Simulation summary

MgZrPd (space group P-62m) / DFT (r2SCAN) / wavenumber of the lowest-lying optical phonon at the Brillouin zone centre (negative if imaginary): 89.23 1/cm
Tl2Cu2ZrSe4 (space group C2/m) / SevenNet-0 (machine-learned potential) / wavenumber of the lowest-lying optical phonon at the Brillouin zone centre (negative if imaginary): 23.86 1/cm
BaGe4O9 (space group P321), +1.6% (11-20) biaxial strain / DFT (PBEsol) / wavenumber of the lowest-lying optical phonon at the Brillouin zone centre (negative if imaginary): 46.32 1/cm / mean high-frequency relative permittivity: 3.539 / directionally averaged long-wavelength refractive index: 1.881; vs experimental value: unstrained BaGe4O9 (P321): refractive index = 1.783 (at 589 nm, along c, polarizing microscope)
C6Al2Cl10N2S4 (space group P-1), at 2 GPa / r2SCAN+D3(BJ) / wavenumber of the lowest-lying optical phonon at the Brillouin zone centre (negative if imaginary): 36.24 1/cm
InAlB2Sb4 (space group I-42m) / MACE-MPA-0 (machine-learned potential) (remark: doubtful: it relaxed to a cell whose proportions differ from the given one's by over 8%) / wavenumber of the lowest-lying optical phonon at the Brillouin zone centre (negative if imaginary): 63.79 1/cm
Ga2AlSb2As (space group C2221) / PET-MAD-S 1.6 (machine-learned potential) / wavenumber of the lowest-lying optical phonon at the Brillouin zone centre (negative if imaginary): 64.07 1/cm
MnZn4Cd2 (space group I4/mmm) / DFT (PBEsol) (remark: not the ground state) / wavenumber of the lowest-lying optical phonon at the Brillouin zone centre (negative if imaginary): 40.16 1/cm
CrNi4 (space group I4/m) / MACE-MPA-0 (machine-learned potential) / wavenumber of the lowest-lying optical phonon at the Brillouin zone centre (negative if imaginary): 168.8 1/cm